Simulation summary

In the lab, unstrained RuGa2 (Fddd) shows a band gap of 0.36 eV (polycrystal, 95% dense, Arrhenius fit of resistivity above 500 K). orthorhombic RuGa2 (Fddd) (-0.5% biaxial strain in the (001) plane) was studied in DFT-r2SCAN, where its calculated Eg equals 0.23 eV.
Within DFT-r2SCAN, FeCu7 (Fm-3m) is found to have a density of electronic states g(E) within roughly 0.2 eV on either side of the Fermi level of 0.823 states/eV per atom, a DOS spin polarization near EF of -64.09 % and a maximum local spin moment of 2.936 Bohr magnetons.
Within DFT (LDA), CoAuAl (F-43m) (remark: not the ground state; doubtful: it includes the strain energy of another functional's geometry) is found to have an E_form of 0.17 eV atom⁻¹.
Mg2SnS4 (I-42m) was studied in SevenNet-0 (machine-learned potential), where its volume equals 25.7 Å^3/atom.
Within SevenNet-0 (machine-learned potential), hexagonal SrCd3Al2 (P6/mmm) is found to have a B0 of 48 GPa.
cubic HfCu4Zn (F-43m) was studied in MS-PBEl, where its density of electronic states g(E) within roughly 0.2 eV on either side of the Fermi level equals 0.183 states/eV per atom.
Within r²SCAN+D3(BJ), hexagonal aluminum monosulfide (P6_3/mmc) is found to have a hole eff. mass (directional harmonic avg.) of 0.690 m_0.
monoclinic ScLaRu2O6 (C2/m) was studied in DFT-r2SCAN, where its calculated density equals 6.721 g/cm³, its average distance from each atom to its closest neighbor equals 2.058 Å, its unit-cell edge length a equals 5.133 Å, its lattice constant b equals 6.109 Å, its unit-cell parameter c equals 7.668 Å and its β angle of the conventional unit cell equals 97.85 deg.
tetragonal Ba2PdLi3Ga4 (P-4m2) was studied in WC, where its density of electronic states g(E) within roughly 0.2 eV on either side of the Fermi level equals 0.681 states/eV per atom.
As measured, Ca2SiO4 (P21/c) at ambient pressure has a volume of 12.32 Å³/atom (diffraction). Within rigid-ion Morse (force field), K2NiF4-type Ca2SiO4 (I4/mmm) (at 16 GPa) is found to have a volume of 10.2 Å^3/atom.
cubic Cs2KNiF6 (Fm-3m) was studied in DFT-PBEsol, where its net magnetization equals 0.10 μB/atom.
orthorhombic In5GaP4Sb2 (Pmm2) (-1.6% biaxial strain in the (010) plane) was studied in BEEF-vdW, where its energy relative to the unstrained structure equals 4.761 meV per atom and its average in-plane stress (tensile positive) equals -1.653 GPa.